* WRu5Al4 (P4/mmm): PBEsol elastic constant C33 353.3 GPa, elastic constant C44 135.5 GPa, Poisson's ratio (Hill average) 0.294, longitudinal speed of sound in a polycrystal 6.250 km/s, transverse speed of sound in a polycrystal 3.374 km/s, elastic Debye temperature 471.1 K
* C$_5$H$_7$N$_{11}$O$_6$ (P$\bar{1}$), under 1 GPa pressure: SCAN+rVV10 volume 8.9 Å³ per atom; vs lab value: C5H7N11O6 (P-1) at ambient pressure: volume = 9.97 Å³/atom (150 K, diffraction)